Ti2Sn3S7Se3 in P3m1, -0.75% uniaxial strain along [11-20] by PET-OMAD-S+D3(BJ) (machine-learned potential) (remark: doubtful; without LO-TO splitting) -> top zone-centre optical mode 370 1/cm
Ca2Hf3O8 in C2/m, No. 12, +1.5% shear deformation between [100] and [010] by PBEsol (remark: without LO-TO splitting) -> top zone-centre optical mode 648 1/cm
RbLiSnCl6 in P312, No. 149, 1 GPa by PBEsol (remark: without LO-TO splitting) -> top zone-centre optical mode 328 1/cm
RhSn2 in Fm-3m, No. 225, (001) plane strained biaxially by +1% by PBEsol (remark: without LO-TO splitting) -> top zone-centre optical mode 160 1/cm
CaSn2Te3 in P-3m1, No. 164 by PET-OMat-S (machine-learned potential) (remark: without LO-TO splitting) -> top zone-centre optical mode 174 1/cm
TiWO5 in Amm2 by MACE-MPA-0 (machine-learned potential) (remark: without LO-TO splitting) -> top zone-centre optical mode 799 1/cm
Y3AgGa2 in P4/mmm, No. 123 by PBEsol (remark: without LO-TO splitting) -> top zone-centre optical mode 167 1/cm
Li3SbSe4 in P-43m by PBEsol (remark: without LO-TO splitting) -> top zone-centre optical mode 367 1/cm
Y6Al2C in Fm-3m, No. 225 by PBEsol (remark: without LO-TO splitting) -> top zone-centre optical mode 452 1/cm
Ag2Au in I4/mmm, No. 139, (001) plane strained biaxially by +2% by EAM (force field) (remark: without LO-TO splitting) -> top zone-centre optical mode 151 1/cm
BaCu2 in P6/mmm, No. 191 by r²SCAN (remark: without LO-TO splitting) -> top zone-centre optical mode 150 1/cm
anatase-type zirconium oxide in I41/amd, No. 141 by r²SCAN (remark: without LO-TO splitting) -> top zone-centre optical mode 623 1/cm; vs experiment: ZrO2 (monoclinic, P21/c): highest zone-centre phonon 753 cm⁻¹ (powder, Raman spectroscopy)
BaScSe2 in R-3m by HISS (remark: without LO-TO splitting) -> top zone-centre optical mode 227 1/cm
A15 vanadium-gallium, +1.8% shear deformation between [110] and [001] by r²SCAN (remark: without LO-TO splitting) -> top zone-centre optical mode 265 1/cm
CsHTe in P21/m, No. 11 by r2SCAN+D3(BJ)-ATM (remark: without LO-TO splitting) -> top zone-centre optical mode 2072 1/cm
BiAlSe3 in R3m, No. 160 by rVV10 (remark: without LO-TO splitting) -> top zone-centre optical mode 295 1/cm
Cu2CrS4 in P-42m, No. 111, (001) plane strained biaxially by +2% by LDA (remark: without LO-TO splitting) -> top zone-centre optical mode 488 1/cm
1T-niobium(IV) selenide in P-3m1, No. 164 by HSE06+D3(BJ) (remark: without LO-TO splitting) -> top zone-centre optical mode 336 1/cm
MoTlOCl4 in C2, -1.5% biaxial strain in the (100) plane by rVV10 (remark: without LO-TO splitting) -> top zone-centre optical mode 815 1/cm
orthorhombic lanthanum orthotantalate, uniaxially strained by +2% along [010], zero transverse strain by PBEsol (remark: without LO-TO splitting) -> top zone-centre optical mode 817 1/cm; vs experiment: unstrained LaTaO4 (P21/c): highest zone-centre phonon 832 cm⁻¹ (polycrystal, 97.5% dense, infrared reflectivity fit)
CdZn2HgSeTe3 in Cm by PET-OMAD-S+D3(BJ) (machine-learned potential) (remark: without LO-TO splitting) -> top zone-centre optical mode 204 1/cm
Zr5Cr in Cmmm, No. 65 by PET-OMat-S (machine-learned potential) (remark: doubtful: it relaxed to a cell whose proportions differ from the given one's by over 8%; without LO-TO splitting) -> top zone-centre optical mode 210 1/cm
Ba2Ag2AsP in P-6m2, No. 187 by r²SCAN (remark: without LO-TO splitting) -> top zone-centre optical mode 194 1/cm
NbOCl2Br in C2/m by r2SCAN+D3(BJ) (remark: without LO-TO splitting) -> top zone-centre optical mode 410 1/cm